{"formula": "Co3ZnF8", "sg": "No. 10", "case": "uniaxially strained by -3% along [010]", "xc": "WC", "max. atomic spin moment ms [Bohr magnetons]": 2.622}
{"formula": "CuAlSi2O6", "sg": "No. 15", "xc": "MACE-MPA-0 (machine-learned potential)", "E_form [eV per atom]": -2.6}
{"formula": "PbGe2Se3", "sg": "No. 164", "xc": "PET-MAD-S 1.6 (machine-learned potential)", "G_Hill [GPa]": 32.31, "modulus of elasticity (Hill average) [GPa]": 81.12, "elastic stiffness coefficient c11 [GPa]": 96.16, "elastic stiffness coefficient c12 [GPa]": 27.55, "elastic stiffness coefficient c13 [GPa]": 41.61, "elastic stiffness coefficient c33 [GPa]": 83.74}
{"formula": "SiGe", "sg": "C2/c", "xc": "DFT (LDA)", "V/N [Å^3/atom]": 19}
{"formula": "NaTlSb2Se4", "sg": "C2/m", "case": "-1% uniaxial strain along [001]", "xc": "DFT-PBEsol", "remark": "without LO-TO splitting", "top zone-centre optical mode [cm^-1]": 177}
{"formula": "PbBr2", "sg": "No. 64", "xc": "DFT-HSE06", "calculated band gap [eV]": 3.2, "experimental value": "PbBr2 (Pnma): optical gap 3.97 eV (8 K, polarized reflectance)"}
{"formula": "Ca3BN3", "sg": "P4/mmm", "xc": "DFT-PBEsol", "V/N [Å^3/atom]": 14, "experimental value": "volume 14.78 Å³/atom (diffraction)"}
{"formula": "DyTaO4", "sg": "No. 13", "case": "-3% [010] uniaxial strain, lateral dimensions fixed", "xc": "DFT-PBEsol", "remark": "not the ground state", "net spin moment [Bohr magnetons per atom]": 0.8}
{"formula": "MgZn2O3", "sg": "No. 36", "case": "+3% shear, axes [010] and [100]", "xc": "rigid-ion Morse (force field)", "strain energy per atom [meV/atom]": 1.107, "tangential stress [GPa]": 1.006}
{"formula": "GaAl3As3Sb", "sg": "No. 46", "xc": "SevenNet-0 (machine-learned potential)", "E_form [eV per atom]": -0.4}
{"formula": "2H-SiC", "case": "starting prototype: wurtzite", "xc": "EDIP (force field)", "bulk elastic modulus [GPa]": 226, "experimental value": "SiC (phase not stated): bulk modulus 224 GPa"}
{"formula": "SnGe2SeTe2", "sg": "No. 156", "xc": "MACE-MPA-0 (machine-learned potential)", "V/N [Å^3/atom]": 29}
{"formula": "CuNbO3", "sg": "No. 167", "xc": "DFT-PBE", "bulk elastic modulus [GPa]": 206}
{"formula": "MgSiO3", "sg": "C2/m", "xc": "DFT-PBE", "direction-averaged hole mass mh (harmonic mean) [mₑ]": 2.574}
{"formula": "CrCuSeTe", "sg": "No. 156", "case": "uniaxially strained by +1.6% along [0001]", "xc": "DFT-PBE", "calculated band gap [eV]": 0.0}
{"formula": "Pb2HfNbO6", "sg": "P4/mmm", "case": "-1% uniaxial strain along [100]", "xc": "DFT-PBE", "V/N [Å^3/atom]": 14}